Computed values

## wurtzite AlAs [P6₃mc], under biaxial strain of +3% in the (0001) plane
rev-vdW-DF2 results
volume: 24.6 Å³ per atom
experiment: unstrained AlAs (F-43m): volume 22.67 Å³/atom (diffraction)

## alpha-Si3N4 [P31c], +1.5% shear strain between [11-20] and [0001]
PBE results
avg. NN distance r_NN: 1.739 angstrom
shortest Si–neighbor distance in the first coordination shell: 1.731 angstrom
maximum distance from Si to its first-shell neighbors: 1.763 angstrom

## rhombohedral perovskite LaCrO₃
PBE results
maximum spin magnetic moment on a single atom: 2.252 Bohr magnetons
experiment: LaCrO3 (Pnma): ordered moment 2.49 μB (powder, for Cr, neutron diffraction)

## CdZnTe₂ [P3m1], uniaxial strain ∥ [112̄0]: -3%
LDA results
hole effective mass m_h* harmonically averaged over directions: 0.180 mₑ
strain energy: 4.718 meV atom⁻¹
σ_uniaxial (tensile > 0): -1.717 GPa

## Ca3CTe [Pm-3m]
RPBE results
remark: doubtful
isotropic aggregate V_P: 5.389 km s⁻¹
transverse sound velocity v_t of the polycrystalline aggregate: 3.413 km s⁻¹
elastic Debye temperature θ_D: 375.6 K

## HfZrSe₂Te₂, free-standing 2D crystal
WC results
remark: doubtful: it includes the strain energy of another functional's geometry
formation energy: -1.06 eV/atom

## W₃Ge₂Si₄ [Fmm2], +1.6% equibiaxial strain in (010), other strain components zero
r2SCAN results
avg. NN distance r_NN: 2.616 angstrom
shortest Si–neighbor distance in the first coordination shell: 2.599 angstrom
maximum distance from Si to its first-shell neighbors: 2.760 angstrom

## K₃W₄O₁₂ [Im3̄m]
LDA results
density of states N(E) averaged over approximately E_F ± 0.4 eV: 0.171 states/eV per atom

## GaAlNAs [P3m1]
PBE results
density of states N(E) averaged over approximately E_F ± 0.2 eV: 0.079 states/eV per atom

## KCaCO₃F [P6̄m2], under biaxial strain of -2% in the (0001) plane
r2SCAN results
volume: 13.9 Å³ per atom
experiment: unstrained KCaCO3F (P-6m2): volume 14.34 Å³/atom (295 K, diffraction)

## ZrS2, sheet, -1% biaxial strain in its plane
MACE-MPA-0 (machine-learned potential) results
remark: without LO-TO splitting
highest optical phonon frequency at Γ: 319 cm^-1

## KLiTa₂O₆ [Pmm2]
PBEsol results
unit-cell parameter a: 3.969 angstrom
b-axis length: 7.935 angstrom
c lattice constant: 3.980 angstrom
volumetric mass density: 6.676 g/cm3
avg. NN distance r_NN: 2.027 angstrom

## PbSrSn2O6 [P4/mmm]
MACE-MPA-0 (machine-learned potential) results
softest optical mode frequency at q = 0 (negative if unstable): -95.82 cm^-1

## TiWAl₂ [Pmmm]
PBEsol results
volume: 15.3 Å³ per atom

## fluorite-type PbF₂, shear strain of +1.5% between the [110] and [001] directions
PBE results
avg. NN distance r_NN: 2.587 angstrom
shortest F–neighbor distance in the first coordination shell: 2.587 angstrom
maximum distance from F to its first-shell neighbors: 2.610 angstrom

## SnPtSe2S2, sheet
MACE-MPA-0+D3(BJ) (machine-learned potential) results
softest optical mode frequency at q = 0 (negative if unstable): 82.75 cm^-1

## K₂Ag₂SeTe [P4mm], under biaxial strain of +2% in the (001) plane
PBEsol results
perpendicular strain ε_⊥ along the (001) normal: -1.906 %

## Sb₂Se₃ [Pnma], under biaxial strain of -1.5% in the (100) plane
HSE06@PBE results
theoretical direct band gap: 1.198 eV
experiment: unstrained Sb2Se3 (orthorhombic, Pnma): smallest direct gap 1.17 eV (298 K)

## beta-ZnP₂O₆, under biaxial strain of -1% in the (001) plane
PBE results
theoretical direct band gap: 4.967 eV

## ZrAg₅Sn₂ [Pmm2], under biaxial strain of +1% in the (100) plane
r2SCAN results
volume: 19.9 Å³ per atom

## CoNiGeSi [Pmn21]
SevenNet-0 (machine-learned potential) results
Voigt–Reuss–Hill shear modulus: 40.45 GPa
E_VRH: 112.0 GPa
polycrystalline Poisson's ratio ν (Hill average): 0.385
isotropic aggregate V_P: 5.482 km s⁻¹
transverse sound velocity v_t of the polycrystalline aggregate: 2.371 km s⁻¹
elastic Debye temperature θ_D: 342.7 K

## rock salt CrN [Fm3̄m]
PBEsol results
remark: not the ground state
volume: 8.3 Å³ per atom
experiment: volume 8.92 Å³/atom (diffraction)

## Zr₂SSe₃ [P3m1]
rev-vdW-DF2 results
elastic constant C33: 41.05 GPa
elastic constant C44: 12.06 GPa

## NiAs-type MnTe, under biaxial strain of -3% in the (0001) plane
PBEsol results
remark: doubtful
density of states N(E) averaged over approximately E_F ± 0.2 eV: 0.170 states/eV per atom

## NbVO₅ [Cm]
r2SCAN results
volume: 13.1 Å³ per atom

## β-tridymite SiO₂ [P6₃/mmc], -3% equibiaxial strain in (112̄0), other strain components zero
PBE results
remark: doubtful
hole effective mass m_h* harmonically averaged over directions: 1.495 mₑ
strain energy: 34.69 meV atom⁻¹

## CsCl-type SiRu
WC results
density of states N(E) averaged over approximately E_F ± 0.2 eV: 0.146 states/eV per atom

## ZrTi₃O₈ [Cm], shear strain of +1.5% between the [001] and [010] directions
rigid-ion Morse (force field) results
strain energy: 0.687 meV atom⁻¹
shear stress σ_s: 1.213 GPa

## Ir₂ZnSi₂ [P3̄m1], under biaxial strain of +0.5% in the (0001) plane
PET-MAD-S 1.6 (machine-learned potential) results
strain energy: 0.520 meV atom⁻¹
average in-plane normal stress (+ tensile, − compressive): 1.133 GPa

## FeCoNi [Amm2], under biaxial strain of +1.5% in the (001) plane
MACE-MPA-0 (machine-learned potential) results
volume: 11.6 Å³ per atom

## Ni₃Sn₄ [C2/m], under biaxial strain of +0.8% in the (010) plane
AM05 results
density of states N(E) averaged over approximately E_F ± 0.2 eV: 0.400 states/eV per atom

## Na₃FeP₂ [Ibam]
PBE results
net magnetic moment μ: 0.00 Bohr magnetons per atom